Simulation summary

Calculations on Ir2Rh4Al3Ga3 (Pmmm) (+2.4% uniaxial strain along [100], other dimensions held) with hybrid DFT (HSE06) yield a calculated energy band gap of 0.00 eV.
Calculations on WGeO4 (P4/mmm) (at 3 GPa) with DFT (PBEsol) yield a calculated energy band gap of 0.00 eV.
Calculations on Ta2W4Mo (R-3m) (-1.2% uniaxial strain along [0001]) with PBEsol+DMFT yield a calculated energy band gap of 0.00 eV.
Calculations on carbon disulfide (Cmce) with DD-r2SCANH yield a calculated energy band gap of 5.85 eV.
With hybrid DFT (HSE06), we obtain for TiRhAuSn (F-43m) a calculated energy band gap of 0.00 eV.
With DFT (PBEsol), we obtain for Y5CN4 (I4/m) (on the lattice of Sc5CN4) a calculated energy band gap of 0.00 eV.
With hybrid DFT (HSE06), we obtain for strontium hexafluoroplumbate (R-3) a calculated energy band gap of 5.98 eV.
With DFT-LDA, we obtain for lithium bismuthate (R3c) a calculated energy band gap of 0.81 eV. Experiment gives LiBiO3 (Pccn) a band gap of 1.63 eV.
Calculations on Mo2TaSe2Te4 (P3m1) (on the lattice of Mo2VSe2Te4) with hybrid DFT (HSE06) yield a calculated energy band gap of 0.00 eV.
Calculations on Zr3S2SeTe3 (R3) with rev-vdW-DF2 yield a calculated energy band gap of 0.00 eV.
Calculations on monoclinic indium germanate (+3% shear strain between [001] and [010]) with r2SCAN+D3(BJ) yield a calculated energy band gap of 2.68 eV. Measurements on unstrained In2Ge2O7 (C2/m) find a band gap of 4.43 eV.
With GW (G0W0@PBEsol), we obtain for Sr2Pb3O8 (C2/m) (on the lattice of Sr2Sn3O8) a calculated energy band gap of 2.82 eV.
With DFT (r2SCAN), we obtain for hafnium oxysulfide (P213) (+3% uniaxial strain along [001]) a calculated energy band gap of 3.21 eV.
Calculations on TiMoS2Se2 (P3m1) (+3% uniaxial strain along [11-20]) with GW (G0W0@PBE) yield a calculated energy band gap of 0.00 eV.
With DFT (PBEsol), we obtain for Li3GaTe4 (I-42m) a calculated energy band gap of 0.00 eV.
Calculations on C5H7N11O6 (P-1) (at 3 GPa) with DD-r2SCANH yield a calculated energy band gap of 4.15 eV.
Calculations on GaBN2 (P-6m2) (at 2 GPa) with GW (G0W0@r2SCAN) yield a calculated energy band gap of 2.60 eV.
With DFT (r2SCAN), we obtain for La3Au2Ga2 (C2/m) a calculated energy band gap of 0.00 eV.
With PBEsol+DMFT, we obtain for BaMgNi5P2 (P4/mmm) a calculated energy band gap of 0.00 eV.
Calculations on In4Bi (P-3m1) (+3.6% shear strain between [0001] and [11-20]) with r2SCAN+D3(BJ) yield a calculated energy band gap of 0.00 eV.
Calculations on C10H5ClO3 (P-1) with DD-r2SCANH yield a calculated energy band gap of 5.54 eV.
Calculations on CuPt-ordered InAs0.5Sb0.5 (at 2 GPa) with hybrid DFT (HSE06) yield a calculated energy band gap of 0.00 eV. Experimentally, InAs0.5Sb0.5 (alloy, zinc blende, F-43m) has a band gap of 0.11 eV (film, 5 K, magneto-infrared transmission).
Calculations on Ta2MnOs (P4/mmm) with DFT (PBEsol) yield a calculated energy band gap of 0.00 eV.
Calculations on Sc2ZnSb4 (P-4m2) with hybrid DFT (HSE06) yield a calculated energy band gap of 0.00 eV.
With r2SCAN+D3(BJ), we obtain for 4H-tin disulfide (P63mc) (+2% uniaxial strain along [11-20]) a calculated energy band gap of 1.37 eV. Experiment gives unstrained SnS2 (4-layer polytype, P63mc) a band gap of 2.22 eV (optical absorption).
With DFT (PBEsol), we obtain for PbZnSeTe (P3m1) (on the lattice of PbCdSeTe) a calculated energy band gap of 0.70 eV.
With mBEEF, we obtain for Sc3SiS2 (Immm) (-0.5% biaxial strain in the (001) plane) a calculated energy band gap of 0.00 eV.
Calculations on CaIn2Sb (P4/mmm) (at 4.5 GPa) with HISS yield a calculated energy band gap of 0.00 eV.
Calculations on ordered Sn0.25Si0.75Se2 (C2) with N12 yield a calculated energy band gap of 1.71 eV.
With hybrid DFT (HSE06), we obtain for SrCrF4 (I4/mcm) (spins alternating (101) planes) a calculated energy band gap of 4.66 eV.
With DFT (r2SCAN), we obtain for V4PbC2As (P-6m2) (on the lattice of V4GaC2As) a calculated energy band gap of 0.00 eV.
With hybrid DFT (HSE06), we obtain for Cu2TiS2Te (Imm2) a calculated energy band gap of 1.03 eV.